We ran WC on CoCu5 (Cmmm, No. 65) (5 GPa) and found that its magnetic moment is 0.2 μ_B/atom. When Mg2Zn2Se3Te (C2, No. 5) is calculated with PBE0, the computed bandgap energy is 3.4 eV. When MnAl (P4/mmm) (-2.25% uniaxial strain along [001]) is calculated with LDA, the density of states within about 0.2 eV of the Fermi energy is 0.728 states/eV per atom, the mean Fermi velocity ⟨vF⟩ is 3.781 10⁵ m/s, the spin polarisation near the Fermi level is -37.17 %, the max. atomic spin moment ms is 1.947 μB, the E_strained − E_unstrained is 1.014 meV per atom and the uniaxial stress (+ tensile, − compressive) is -0.835 GPa. In experiments on unstrained MnAl (τ, P4/mmm), the ordered moment is 1.94 μB (for Mn). We ran r2SCAN on InAl4BAs6 (P3m1, No. 156) and found that its bulk modulus is 76 GPa. When SrRhIrGe2 (I-4m2) is calculated with vdW-DF-cx, the volume per atom is 19 Å3/atom. We ran r2SCAN on TaNiB (Cmcm, No. 63) (8 GPa) and found that its computed bandgap energy is 0.0 eV. We ran PBEsol on ZrMoCrN3 (Imm2, No. 44) and found that its E_form is -0.8 eV atom⁻¹. We ran PBEsol on Ni4CuAl3 (Pmmm, No. 47) (remark: doubtful: it relaxed to a cell whose proportions differ from the given one's by over 8%) and found that its E_form is -0.5 eV atom⁻¹. When MoSnPt3Se10 (P3m1, No. 156) is calculated with rVV10, the density of states within about 0.4 eV of the Fermi energy is 0.401 states/eV per atom. When CuAl2PS2 (I-4m2, No. 119) is calculated with PBEsol, the volume per atom is 19 Å3/atom. We ran vdW-DF2 on Zn4N (Pm-3m, No. 221) and found that its volume per atom is 17 Å3/atom. We ran r2SCAN+D3(BJ) on alpha-KrF2 (I4/mmm) (remark: doubtful) and found that its hole effective mass (harmonic mean over directions) is 3.149 m₀. We ran PBEsol on GeSe2 (P41212, No. 92) (shear strain of +3% between the [100] and [001] directions) and found that its electron effective mass m* is 0.56 m₀. When GaB2Sb3 (Imm2, No. 44) is calculated with HSE06, the volume per atom is 21 Å3/atom. We ran PBEsol on FeBi2O6 (Pnnm, No. 58) (20 GPa) and found that its computed bandgap energy is 0.0 eV. We ran r2SCAN on MgIr2C6 (Cmmm) and found that its volume per atom is 13 Å3/atom. When PuRhIn (P-62m, No. 189) is calculated with HISS (remark: not the ground state), the computed bandgap energy is 0.0 eV. When Ga2B2N3As (P3m1) (at 6 GPa) is calculated with rev-vdW-DF2, the spectral reflectance at 589 nm is 59.23 %, the optical constant n at 589 nm is 1.359, the extinction coefficient κ (λ = 589 nm) is 2.787, the optical constant n at 193 nm is 1.310 and the extinction coefficient κ (λ = 193 nm) is 1.687. We ran LDA on Ba3CoC4 (C2/m, No. 12) and found that its density of states within about 0.2 eV of the Fermi energy is 0.438 states/eV per atom. We ran PET-OMat-S (machine-learned potential) on YbBiO4 (I41/amd, No. 141) and found that its volume per atom is 15 Å3/atom. When ZrTiIr6 (Fm-3m, No. 225) (+1.6% [001] uniaxial strain) is calculated with r2SCAN, the theoretical density is 17.85 g/cm^3, the mean distance to the closest neighbouring atom is 2.751 angstrom, the minimum first-shell coordination distance d_min of Ir is 2.751 angstrom, the maximum distance from Ir to its first-shell neighbors is 2.780 angstrom and the average strain perpendicular to the loading direction is -0.521 %. When B10N8AsP (C222, No. 21) is calculated with PBEsol, the volume per atom is 7 Å3/atom. We ran PBEsol on Cr5Ge3C (P63/mcm, No. 193) (-1.2% [0001] uniaxial strain) and found that its unit-cell edge length a is 7.026 angstrom, its length of lattice vector c is 4.848 angstrom, its theoretical density is 7.849 g/cm^3, its mean distance to the closest neighbouring atom is 2.239 angstrom, its minimum first-shell coordination distance d_min of C is 1.982 angstrom and its maximum distance from C to its first-shell neighbors is 1.982 angstrom. When UReB4 (Cmmm) is calculated with HSE06, the computed bandgap energy is 0.0 eV. When CaBiTe2Br (C2/m, No. 12) is calculated with HSE06, the computed bandgap energy is 1.9 eV. When Co6NbSi4 (P-6m2, No. 187) is calculated with PET-OMat-S (machine-learned potential), the frequency of the lowest Γ-point optical mode (negative values denote imaginary frequencies) is 109.7 cm^-1. When C17H15NO4 (P1, No. 1) (4.5 GPa) is calculated with HSE06+D3, the unit-cell edge length a is 5.771 angstrom, the b-axis length is 7.204 angstrom, the length of lattice vector c is 7.394 angstrom, the theoretical density is 1.697 g/cm^3, the mean distance to the closest neighbouring atom is 1.118 angstrom and the minimum first-shell coordination distance d_min of O is 0.973 angstrom. Experiment gives C17H15NO4 (P1) a = 6.472, b = 7.728, c = 7.996 Å (single crystal, 293.15 K, single-crystal X-ray diffraction, on the paper's own axes). We ran PBEsol on SrLuF5 (C2/c, No. 15) and found that its volume per atom is 13 Å3/atom. When HfZr3N4 (C2/m, No. 12) (+0.75% [100] uniaxial strain) is calculated with r2SCAN, the volume per atom is 12 Å3/atom. We ran PBEsol on WB (I41/amd) (on the lattice of MnB) and found that its density of states within about 0.2 eV of the Fermi energy is 0.218 states/eV per atom, its G_Hill is 441.4 GPa, its Young's modulus E in the Hill approximation is 1138 GPa, its c11 is 1251 GPa, its c12 is 701.6 GPa and its c13 is 652.4 GPa. Experiment gives unstrained WB (β, orthorhombic Bf CrB-type, Cmcm) a Young's modulus of 608 GPa. When C12H4F4Cl2Se2 (P-1, No. 2) (-0.5% [010] uniaxial strain) is calculated with PET-MAD-S 1.6+D3(BJ) (machine-learned potential), the volume per atom is 13 Å3/atom. We ran WC on Hf2TiSiO8 (Cmm2, No. 35) (-1% (001) biaxial strain) and found that its computed minimum direct band gap is 2.148 eV.